| crystal | symmetry | system | functional | remark | result | measured |
|---|---|---|---|---|---|---|
| S10 Sn4 Ti1 | C2/m | - | PBE+D3(BJ) | - | average interlayer spacing 5.730 angstrom | - |
| Co4 Sc1 Ti1 | F-43m | - | DFT-PBEsol | - | electronic density of states near the Fermi level (within about 0.4 eV) 1.332 states/eV per atom; spin polarization near E_F -29.75 %; max. atomic spin moment m_s 0.754 Bohr magnetons | - |
| Ag3 Sn1 | - | (100) film, ca. 7 Å thick, outermost silver exchanged for palladium | DFT-PBE | - | mean nearest-neighbour distance 2.805 angstrom; out-of-plane distance between the outermost atoms 4.922 angstrom; nearest-neighbour distance from a substitution site to the rest of the slab 2.756 angstrom | - |
| Ga4AlP5 | Imm2 | (100) surface, 3.9 Å film | DFT-PBE | - | ionization energy 5.70 eV | - |
| Hg4 Te5 Zn1 | R3m | (11-20) surface plane, film thickness 4.5 Å | DFT (LDA) | - | ionization energy 5.31 eV | - |
| Mo1 Se4 W1 | Pmmn | sheet, 4 monolayers | CHGNet 0.3.0+D3(BJ) (machine-learned potential) | - | energy of cleavage 0.54 J m⁻² | - |
| K2 Ni1 O2 | I4/mmm | substitutional hydrogen impurity at the oxygen site (H_O), doped at 1 in 10, biaxially strained by -1% in the (001) plane | PBE+U | doubtful | calculated max. energy gap near E_F 1.069 eV | - |
| Se1 Te3 W2 | C2/m | - | DFT (LDA) | - | calculated band gap 0.73 eV | - |
| Ge1 S2 Se4 Sn2 | - | neutral antisite tin on the selenium sublattice (Sn_Se) (site 3 of 4) in a sheet, 27 atoms/cell | DFT (LDA) | - | ionization energy 5.17 eV | - |
| ZnSnP2 | P-4m2 | Te substituting for P, 1 in 16 | DFT-PBE | - | unit-cell edge length a 4.094 angstrom; cell length c 5.717 angstrom; average bond length at the dopant site (4 nearest neighbors) 2.791 angstrom; volumetric strain based on volume per atom 3.253 % | - |
| InGa2AlO6 | R3 | neutral Ga vacancy (site 2 of 2), 40-atom cell, from the pure elements | DFT-PBE | - | formation energy 8.02 eV | - |
| Re2 Zr1 | P63/mmc | (10-10) surface plane, film thickness 4.6 Å | DFT (r2SCAN) | - | electron work function 3.93 eV | - |
| Al1 In2 P1 Sb2 | P3m1 | (11-20) surface plane, film thickness 4.4 Å | DFT-PBEsol | - | mean nearest-neighbour distance 2.559 angstrom; film thickness measured between the outermost atomic centers 3.199 angstrom; shortest interatomic contact 2.306 angstrom | - |
| Al1 B1 N2 | P3m1 | (11-20) surface plane, film thickness 5.7 Å | PW91 | - | calculated lowest direct band-gap energy E_dir 2.364 eV | - |
| full-Heusler VNi2Sn | - | - | DFT-PBE | - | spin polarization near E_F 31.50 %; max. atomic spin moment m_s 0.642 Bohr magnetons | - |
| CdZn3O4 | P3m1 | P substituting for O (site 3 of 8), 1 in 24 | DFT-PBE | - | M_tot per cell 1.081 Bohr magnetons; max. atomic spin moment m_s 0.272 Bohr magnetons | - |
| 2H-silicon carbide | P63mc | neutral carbon vacancy (V_C), (0001) biaxial strain ε = +1.5%, 36-atom cell, C-rich limit | PBE+D4 | doubtful: it includes the strain energy of another functional's geometry | formation energy 4.99 eV | - |
| Cr1 N2 Ti1 | P4/mmm | substitutional iron impurity at the chromium site (Fe_Cr), substitution level 1/8 | DFT (r2SCAN) | - | electronic density of states near the Fermi level (within about 0.4 eV) 0.293 states/eV per atom; spin polarization near E_F -29.52 %; M_tot per cell 21.26 Bohr magnetons; max. atomic spin moment m_s 3.285 Bohr magnetons | - |
| Pb2 S1 Se1 | R-3m | (11-20) surface plane, film thickness 8.6 Å | DFT (r2SCAN) | - | ionization energy 4.87 eV | - |
| Ge2 Si6 V1 W3 | C2/m | - | DFT (r2SCAN) | - | V/N 13.6 A^3/atom | - |
| Al3 Ga1 O6 | R-3 | substitutional germanium impurity at the gallium site (Ge_Ga), substitution level 1/4 | DFT-PBE | - | calculated max. energy gap near E_F 3.043 eV; calculated HOMO-LUMO gap 0.018 eV | Al3 Ga1 O6 (alloy, R-3c): band gap 7.88 eV (film, XPS energy-loss onset) |
| hexagonal iron selenide | P63/mmc | substitutional arsenic impurity at the selenium site (As_Se), dopant: As, 6.25% | DFT-PBE | - | unit-cell edge length a 3.824 angstrom; cell length c 5.010 angstrom; average bond length at the dopant site (6 nearest neighbors) 2.522 angstrom; volumetric strain based on volume per atom -0.340 % | - |
| SnGeSi14 | P-42m | neutral Si vacancy (site 5 of 5), 32-atom cell, from the pure elements | PW91 | doubtful: it includes the strain energy of another functional's geometry | formation energy 3.29 eV | - |
| MgZnSnO4 | Imma | - | DFT-PBEsol | - | formation energy -1.90 eV/atom | - |